Calculated properties

Ga$_2$Al$_4$P$_3$Sb$_3$ (P-4m2), (001) in-plane biaxial strain of -2.4% by HSE06 -> volume 24 Å3/atom
Ba4GeTeIBr (P2/m) by HSE06 -> volume 43 Å3/atom
Sc$_2$Ni$_2$Zn (Immm) by PBEsol -> volume 15 Å3/atom
GaBiTe$_2$ (R-3m) by LDA -> volume 29 Å3/atom
scheelite-type scandium orthovanadate (I4$_1$/a), (001) in-plane biaxial strain of -0.5% by SevenNet-l3i5 (machine-learned potential) -> volume 11 Å3/atom [experimental value: unstrained ScVO4 (I41/amd): volume 11.79 Å³/atom (296 K, diffraction)]
KPH (P1) by BEEF-vdW -> volume 27 Å3/atom
NiGeO3 (R-3), R-3 order with 62% unlike pairs by PET-OMat-S (machine-learned potential) (remark: not the ground state) -> volume 10 Å3/atom
Ta$_7$Zn$_6$ (R-3m) by N12 -> volume 16 Å3/atom
CaAl$_2$Bi$_2$ (R-3m) by PBEsol -> volume 30 Å3/atom
TaMn$_2$B (Cmcm) by MACE-MPA-0 (machine-learned potential) -> volume 11 Å3/atom
CaAl$_2$ZrO$_6$ (P4/mmm) by AM05 -> volume 10 Å3/atom
ordered Mg$_{0.5}$Hg$_{0.5}$S (P3m1), pressurized to 2 GPa by SevenNet-l3i5 (machine-learned potential) -> volume 24 Å3/atom
URh2Ga2 (Fmmm, #69) by MACE-MPA-0 (machine-learned potential) -> volume 18 Å3/atom
C$_7$H$_6$N$_4$Te (P-1) by r2SCAN+D3(BJ) (remark: doubtful: the cell isn't fully relaxed) -> volume 11 Å3/atom
stannous selenide (I4/m), (001) in-plane biaxial strain of -0.8% by r²SCAN -> volume 34 Å3/atom [experimental value: unstrained SnSe (Fm-3m): volume 27.27 Å³/atom (diffraction)]
Cs2UI6 (Fm-3m) by r²SCAN -> volume 48 Å3/atom